First-principles data

Calculations on ordered Ga₀.₅Al₀.₅P (space group R3m) (at 3 GPa) with GGA-PBEsol yield a V/N of 19.6 A^3/atom.
Calculations on SiMoN₂ (space group P4/mmm) with GGA-PBEsol yield a lowest zone-center optical phonon frequency (negative if imaginary) of -383.7 cm⁻¹.
Calculations on GeSi₂N₄ (space group Cc) (+1% biaxial strain in the (001) plane) with GFN1-xTB (tight binding) yield a V/N of 11.0 A^3/atom.
Calculations on Pb₂HgTe₃ (space group Immm) with GGA-PBEsol (remark: doubtful: it includes the strain energy of another functional's geometry) yield a heat of formation of -0.21 eV per atom.
Calculations on wurtzite InN with DFT-LDA (remark: doubtful) yield a Voigt–Reuss–Hill shear modulus of 55.62 GPa, an E_Hill of 147.9 GPa, a c11 of 225.6 GPa, a c12 of 115.0 GPa, a c13 of 94.92 GPa and a c33 of 239.1 GPa. When InN (P63mc) is measured, the C12 is 104 GPa (298 K). When InN (P63mc) is measured, the C11 is 225 GPa (film, grazing-incidence inelastic x-ray scattering), the C13 is 108 GPa (film, grazing-incidence inelastic x-ray scattering) and the C33 is 265 GPa (film, grazing-incidence inelastic x-ray scattering).
With GGA-PBEsol, we obtain for KNbSe₃ (space group R3m) a lowest zone-center optical phonon frequency (negative if imaginary) of 32.32 cm⁻¹.
Calculations on a 2D form of ordered GaSe₀.₅S₀.₅ with GGA-PBEsol (remark: doubtful) yield an ionization energy of 6.21 eV.
Calculations on ordered Zr₀.₅Ti₀.₅Ge (space group Pmma) with GGA-PBEsol yield a computed VBM–CBM gap of 0.00 eV.
With DFT-LDA, we obtain for Hg2Zn3SeTe4 (space group Imm2) a cell length a of 4.311 Å, a lattice parameter b of 4.327 Å, a c-axis lattice parameter of 30.53 Å, a D_calc of 6.920 g/cm^3 and a mean distance to the closest neighbouring atom of 2.617 Å.
Calculations on ScCd₃C (space group Pm-3m) (on the lattice of ScAg3C) with PET-OMat-S (machine-learned potential) yield an incompressibility of 145 GPa.
Calculations on ZrVPt2Si2 (space group Pmn21) (spins alternating (001) planes) with LAK yield a density of states within about 0.4 eV of the Fermi energy of 0.370 states/eV per atom and a max. atomic spin moment ms of 1.772 Bohr magnetons.
With r²SCAN, we obtain for SrV2P2O10 (space group Fdd2) a max. atomic spin moment ms of 1.100 Bohr magnetons. Experiment gives SrV2P2O10 (Fdd2) an ordered moment of 0.9 μB (powder, for V, 1.8 K, saturation magnetization per V).
Calculations on Li₇Mn₄CoO₁₂ (space group C2) (+2% biaxial strain in the (001) plane) with GGA-PBEsol (remark: not the ground state) yield a net magnetization of 0.58 μB/atom.
Calculations on Mn6AgZnN2 (space group P4/mmm) with MACE-MPA-0 (machine-learned potential) yield an incompressibility of 124 GPa.
With GGA-PBE, we obtain for Fe₅CoB₆ (space group Amm2) (+1.2% biaxial strain in the (100) plane) a density of states within about 0.4 eV of the Fermi energy of 0.740 states/eV per atom, a spin polarisation near the Fermi level of -41.41 %, a max. atomic spin moment ms of 1.549 Bohr magnetons and an average in-plane stress (tensile positive) of 3.879 GPa.
With PBE+D3(BJ), we obtain for ordered Al₀.₇₅In₀.₂₅P (space group P-43m) (+1% uniaxial strain along [001], other dimensions held) an E(ε) − E(0) of 0.804 meV atom⁻¹ and a uniaxial stress σ (positive in tension) of 1.167 GPa.
With GFN1-xTB (tight binding), we obtain for GaAl₂P₃ (space group Cm) (+1.5% uniaxial strain along [001]) an E(ε) − E(0) of 1.995 meV atom⁻¹ and a uniaxial stress σ (positive in tension) of 1.928 GPa.
With revTPSS, we obtain for TaWNb₂P₄ (space group Amm2) (on the lattice of TaWMo2P4) a computed VBM–CBM gap of 0.00 eV.
Calculations on TiMn₂ Laves phase (+2.4% biaxial strain in the (0001) plane) with GGA-PBEsol yield a density of states within about 0.4 eV of the Fermi energy of 1.365 states/eV per atom, a spin polarisation near the Fermi level of 11.83 % and a max. atomic spin moment ms of 0.454 Bohr magnetons.
With GFN1-xTB (tight binding), we obtain for WMo3S4Se4 (space group Pm) (-3% biaxial strain in the (001) plane, other dimensions held) (remark: doubtful: it relaxed to a cell whose proportions differ from the given one's by over 8%) a hole effective mass (harmonic mean over directions) of 1.272 mₑ, an E(ε) − E(0) of 20.10 meV atom⁻¹ and an average in-plane stress (tensile positive) of -6.119 GPa.
Calculations on Sc₂GeSb₂Se₇ (space group P-3m1) with vdW-DF-C09 yield a V/N of 25.1 A^3/atom.
Calculations on HfZr2N3 (space group C2/m) with GGA-PBEsol yield a density of states within about 0.4 eV of the Fermi energy of 0.319 states/eV per atom.
Calculations on Ga2AlSb3 (space group Imm2) with GGA-PBE (remark: without LO-TO splitting) yield an ω_max(Γ) of 303 cm⁻¹.
Calculations on MgB₂HfO₆ (space group R-3) with DFT-LDA yield a V/N of 9.5 A^3/atom.